Simulation summary

HSE12 gives La5Zn4Al (P4/mmm) a calculated energy band gap of 0.00 eV.
HSE06 gives Ta₂RuFe₃ (P6₃/mmc, hexagonal) a calculated energy band gap of 0.00 eV.
r2SCAN gives Ga₃Al₂N₂P₃ (I-4m2, tetragonal) a calculated energy band gap of 0.39 eV.
PBEsol predicts that CaCO₃(001) (P-1, triclinic) (12.5 Å thin film) has a calculated energy band gap of 4.56 eV.
HSE06 predicts that Y₄RuCu₃ (P4/mmm, tetragonal) has a calculated energy band gap of 0.00 eV.
HSE06 gives PtSeTe(010) (P2₁/m, monoclinic) (7.8 Å thin film) a calculated energy band gap of 0.00 eV.
In the lab, bulk AgGaTe2 (I-42d) shows a band gap of 1.36 eV. HISS+SOC gives AgGaTe₂(11-20) (R3m, rhombohedral) (8.9 Å thin film) a calculated energy band gap of 1.53 eV.
r2SCAN gives Ir₂CuO₆(100) (P4₂/mnm, tetragonal) (8.9 Å thin film) a calculated energy band gap of 0.00 eV.
As measured, BiInS3 (Pnma) has a band gap of 1.3 eV (film, 500 nm, optical absorption). HISS predicts that BiInS₃(001) (Pnma, orthorhombic) (13.0 Å thin film) has a calculated energy band gap of 2.85 eV.
HSE06 predicts that SrZn2GeSi (I4mm) has a calculated energy band gap of 0.00 eV.
HSE06 predicts that Ca2AgAuPb4 (P-4m2) has a calculated energy band gap of 0.00 eV.
In experiments on Ca3N2 (α, anti-bixbyite, Ia-3), the band gap is 1.55 eV. HSE06 gives beta-Ca₃N₂ a calculated energy band gap of 1.72 eV.
r2SCAN predicts that ordered Cs₀.₅Na₀.₅Mg₀.₅Cd₀.₅Sb (Cm, monoclinic) has a calculated energy band gap of 0.57 eV.
HSE06 predicts that GdTlSe₂(11-20) (R-3m, rhombohedral) (6.2 Å thin film) has a calculated energy band gap of 1.16 eV.
HSE06 gives YNbIr₂Sb₂(010) (Pmn2₁, orthorhombic) (9.0 Å thin film) a calculated energy band gap of 0.38 eV.
HSE12s predicts that the (010) surface of PbSnSSe (P21/m) (4.2 Å film) has a calculated energy band gap of 1.94 eV.
r2SCAN predicts that PtCu₂Al₂ (P3m1, trigonal) has a calculated energy band gap of 0.00 eV.
Measurements on IrSbAs (phase not stated) find a band gap of 0.4 eV (ceramic, approximate thermal gap, sintered sample, data up to 800 K, resistivity versus temperature). HISS predicts that IrSbAs (P2₁/c, monoclinic) has a calculated energy band gap of 1.49 eV.
revTPSS predicts that ordered GeS₀.₅Te₀.₅(11-20) (R3m, rhombohedral) (8.0 Å thin film) has a calculated energy band gap of 0.75 eV.
Experiment gives bulk Fe (phase not stated) a band gap of 0 eV (a metal, no gap). r2SCAN gives Fe(111) (Fm-3m, cubic) (11.8 Å thin film) a calculated energy band gap of 0.00 eV.
PBEsol predicts that Ti₂Rh₃(001) (I4/mmm, tetragonal) (22.4 Å thin film) has a calculated energy band gap of 0.00 eV.
r2SCAN gives a (101) thin film of W₂Mo (film thickness ~12 Å, {310}-oriented with respect to the parent cubic axes) a calculated energy band gap of 0.00 eV.
r2SCAN gives HfCuGeSi(101) (P4/nmm, tetragonal) (10.3 Å thin film) a calculated energy band gap of 0.00 eV.
LDA predicts that ordered InTe₀.₅Se₀.₅ (P6₃mc, hexagonal) has a calculated energy band gap of 0.19 eV.